Simulation summary

| Compound | Symmetry | System | Theory | Remark | Theoretical band gap [eV] | lab value |
|---|---|---|---|---|---|---|
| Ti4VIn3 | I4/mmm | - | HSE | - | 0.00 | - |
| PrAuO3 | R-3c | on the lattice of PrCuO3 | HSE | - | 0.00 | - |
| CCl3F3Si | C2/m | - | HSE06+D3(BJ) | - | 7.75 | - |
| LiNbFeSn | F-43m | - | WC | - | 0.60 | - |
| BaSnCuSe3 | P21/m | +2% biaxial strain in (010), no Poisson relaxation | HSE | - | 0.00 | - |
| C14H10P4 | P-1 | - | revPBE0 | - | 3.47 | - |
| Sc5Mn4Cu | P4/mmm | - | GGA-PBEsol | - | 0.00 | - |
| Y6WS12 | R-3 | -2.4% biaxial strain in (0001), no Poisson relaxation | r2SCAN0 | - | 2.00 | - |
| W2Co4CuNi | P4/nmm | fixed W2Rh4CuNi cell | GGA-PBEsol | - | 0.00 | - |
| davemaoite (CaSiO3) | Pm-3m | (001)-plane biaxial strain: -0.75% | r2SCANh | - | 5.96 | - |
| HfPtS3Te | P3m1 | uniaxial strain ∥ [0001]: +1.5% | HSE | - | 0.77 | - |
| Ba2MnSeO6 | P4/mmm | - | HSE | not the ground state | 0.00 | - |
| Re3Ir | Pm-3m | +1% biaxial strain in the (001) plane | HSE | - | 0.00 | - |
| Zr6MnSn2 | P-62m | under an applied pressure of 4 GPa | HSE | - | 0.00 | - |
| PdNi6Au2In3 | P3m1 | - | r²SCAN | - | 0.00 | - |
| C10H16N2O2 | P-1 | - | HSE06+D3(BJ) | - | 4.21 | - |
| Cs2NaLaBr2Cl4 | P4/mmm | P4/mmm ordered phase, 33% dissimilar pairs | HSE06+D3(BJ) | - | 4.40 | - |
| MnGe | P213 | spins parallel | LDA | - | 0.00 | MnGe (P213): band gap 0 eV (a metal, no gap) |
| Ta2W3Co4 | P-3m1 | - | HISS | - | 0.00 | - |
| β-Ga2Se3 | - | uniaxial strain ∥ [001]: -1% | HSE | - | 2.12 | unstrained Ga2Se3 (β, Cc): band gap 1.96 eV (300 K, indirect, electroabsorption) |
| SrCu2O2 | I41/amd | (110)-plane biaxial strain: +1.5% | GGA-PBEsol | - | 1.56 | unstrained SrCu2O2 (I41/amd): band gap 3.3 eV |
| Ba2Sr4N3H3 | C2/m | (010)-plane biaxial strain: +1% | HSE03 | - | 2.41 | - |
| HgPbSSe | P2/m | at 6 GPa | HSE | - | 0.00 | - |
| CaAuAs | P-6m2 | - | HSE12 | - | 0.00 | - |